{"formula": "Hf3Si3SbAs2", "sg": "C2/m", "xc": "r²SCAN", "formation enthalpy [eV atom⁻¹]": -0.65}
{"formula": "K₃NbTeS₃", "sg": "Pm", "xc": "an optimally tuned hybrid (PBE-based)", "tuned short-range Fock exchange fraction α [%]": 26.2, "second central moment of the Wannier function used in the tuning procedure [Å²]": 3.25}
{"formula": "Zn₂ZrTiN₄", "sg": "Pc", "xc": "HSE06", "formation enthalpy [eV atom⁻¹]": -0.96}
{"formula": "Pt₂Te₃", "sg": "R-3c", "xc": "r²SCAN", "atomic volume [Å³/atom]": 25.1, "measured": "Pt2Te3 (R-3m): volume 23.54 Å³/atom (diffraction)"}
{"formula": "CsCuZrSe₂S", "sg": "Cmcm", "xc": "r²SCAN", "formation enthalpy [eV atom⁻¹]": -1.40}
{"formula": "Zr₈Rh₄Cu₄InSn₇", "sg": "P2", "xc": "r²SCAN", "atomic volume [Å³/atom]": 20.5}
{"formula": "ScGeCl", "sg": "P4/nmm", "xc": "r2SCAN+rVV10, with faces that a learned potential relaxed and DFT didn't", "5 nm particle formation energy from slabs optimized with a machine learning potential rather than DFT [eV atom⁻¹]": -1.316}
{"formula": "MnAs₂O₆(10-12) surface", "sg": "P-31m", "case": "slab: large", "xc": "the study of adsorption in HSE06+D4 (starting from r2SCAN's structures)", "HSE06-D4 adsorption energy of CO [eV]": -0.59}
{"formula": "Ba₂Zr₂O₅", "sg": "P4/mmm", "xc": "r²SCAN", "formation enthalpy [eV atom⁻¹]": -3.24}
{"formula": "Sr2FeO4", "sg": "I4/mmm", "xc": "r²SCAN", "remark": "the magnetic order is undecided", "site magnetic moment (max.) [μB]": 3.14, "net magnetization [T]": 0.49, "magnitude of the spin polarization at the Fermi level [%]": 35, "min(E_non-FM) − E_FM [meV per magnetic atom]": 1, "measured": "ordered moment 2.65 μB (for Fe, 1.8 K, neutron powder diffraction)"}
{"formula": "W₁₃Re₁₂Ga₄(110) surface", "sg": "I-43m", "xc": "r²SCAN", "γ_surf [J m-2]": 2.86}
{"formula": "NbO2", "sg": "P21/c", "xc": "r²SCAN", "shear modulus μ [GPa]": 96.7, "E-modulus [GPa]": 254, "measured": "NbO2 (tetragonal, I41/a): shear modulus 97.7 GPa (298 K, Hill average from single-crystal constants, ultrasonic pulse)"}